First-principles data

## α-quartz GeO2(0001) surface, 7.6 Å thick layer
HSE06@PBE results
calculated lowest direct bandgap: 4.601 eV
observed: bulk GeO2 (hexagonal, quartz type, P3121): band gap = 6.6 eV

## Li2AgSb (space group Cmcm), (100) surface, 12.1 Å film
HSE06@PBE results
calculated lowest direct bandgap: 0.752 eV

## YTaO4(100) surface (space group P2_1), 5.1 Å thick layer
HSE06@PBE results
calculated lowest direct bandgap: 4.821 eV
observed: bulk YTaO4 (C2/c): optical gap = 5.0 eV (single crystal, absorption edge from Tauc plots of polarized transmittance)

## WS2 (space group P6_3/mmc), two-dimensional (2D) nanosheet, 5 layers thick
HSE06@PBE results
calculated lowest direct bandgap: 2.374 eV
observed: bulk WS2 (P63/mmc): smallest direct gap = 1.97 eV (spectroscopic ellipsometry)

## Na2TeO3 (space group Pma2)
PBE+D4 results
calculated lowest direct bandgap: 3.295 eV

## MgZnCl4 (space group P2/m)
HSE06@PBE results
calculated lowest direct bandgap: 5.849 eV

## chalcopyrite ZnSnAs2 (space group I-42d)
HSE06 results
calculated lowest direct bandgap: 0.717 eV
observed: band gap = 0.7 eV

## wurtzite LiCl(10-10) surface, 10.2 Å thick layer
r2SCAN results
calculated lowest direct bandgap: 6.490 eV
observed: bulk LiCl (rock salt, Fm-3m): band gap = 9.4 eV (mostly low-temperature values)

## In2AlAs2Sb(11-20) surface (space group P3m1), 6.5 Å thick layer
r2SCAN results
calculated lowest direct bandgap: 0.710 eV

## NaBiSeTe(11-20) surface (space group R3m), 6.5 Å thick layer
PBE results
calculated lowest direct bandgap: 0.655 eV

## LiAgCl2(11-20) surface (space group R-3m), 3.7 Å thick layer
PBE0@PBE results
calculated lowest direct bandgap: 6.213 eV

## CaCd2P2(11-20) surface (space group P-3m1), 4.3 Å thick layer
PBE+D3 results
calculated lowest direct bandgap: 1.355 eV
observed: bulk CaCd2P2 (P-3m1): band gap = 1.58 eV (powder, photoluminescence)